First-principles data

formula	space group	experimental value	theory	remark	maximum zone-center phonon frequency (no LO-TO splitting) [cm⁻¹]
cubic Sc6Al2O	No. 225	-	r²SCAN	without LO-TO splitting	427
tetragonal DyRu2Ge2	No. 139	-	r²SCAN	without LO-TO splitting	295
orthorhombic La3OsO7	No. 63	-	r²SCAN	without LO-TO splitting	755
NiSbAsO6	P-31c	-	r²SCAN+U	without LO-TO splitting	733
BaTa2S6	C2/m	-	r²SCAN+rVV10	has imaginary modes; without LO-TO splitting	442
Cs2Sn(NH2)6	P-3	-	r²SCAN+rVV10	without LO-TO splitting	3514
orthorhombic Y3ReO7	No. 20	-	r²SCAN	without LO-TO splitting	809
rhombohedral BaMoF6	No. 148	-	r²SCAN+U	has imaginary modes; without LO-TO splitting	601
monoclinic LuCu2O4	No. 15	-	r²SCAN	without LO-TO splitting	662
monoclinic Na2CN2	No. 12	-	r²SCAN	without LO-TO splitting	2052
monoclinic PbFe3(P2O7)2	No. 14	-	r²SCAN+U	without LO-TO splitting	1205
skutterudite IrAs3	-	-	r²SCAN	without LO-TO splitting	289
trigonal ZnS	No. 156	ZnS (F-43m): highest zone-centre phonon 277 cm⁻¹ (Raman scattering at room temperature)	r²SCAN	without LO-TO splitting	343
hexagonal AcHS	No. 194	-	r²SCAN	without LO-TO splitting	1059
trigonal CuScS2	No. 156	-	r²SCAN	without LO-TO splitting	371
tetragonal MnSnMoO6	No. 102	-	r²SCAN+U	has imaginary modes; without LO-TO splitting	800
orthorhombic TaNi3	No. 59	-	r²SCAN	without LO-TO splitting	268
Ca2TiSn2O8	C2/m	-	r²SCAN	without LO-TO splitting	652
orthorhombic BaAg2TeSe4	No. 23	-	r²SCAN+rVV10	has imaginary modes; without LO-TO splitting	194
ReTeS	F-43m	-	r²SCAN	without LO-TO splitting	449
trigonal CaPdF6	No. 163	-	r²SCAN	without LO-TO splitting	658
monoclinic Cu3In3O8	No. 14	-	r²SCAN	without LO-TO splitting	648
tetragonal Ag2MgGeO4	No. 82	-	r²SCAN	without LO-TO splitting	771
Y3ScO6	Ia-3	-	r²SCAN	without LO-TO splitting	604
tetragonal CsAgCl2	-	-	r²SCAN+rVV10	without LO-TO splitting	231
LaErO3	Pnma	-	r²SCAN	without LO-TO splitting	630
tetragonal BaPdGe3	No. 107	-	r²SCAN	without LO-TO splitting	199
rhombohedral CrP2S6	No. 146	-	r²SCAN+rVV10	without LO-TO splitting	560
Ba3Mg2Cu2P4	P-3m1	-	r²SCAN	without LO-TO splitting	345
cubic TiRhAs	No. 216	-	r²SCAN	without LO-TO splitting	254
trigonal Sr4Ta2O9	No. 165	-	r²SCAN	without LO-TO splitting	758
orthorhombic Tb3SbO7	No. 63	-	r²SCAN	without LO-TO splitting	787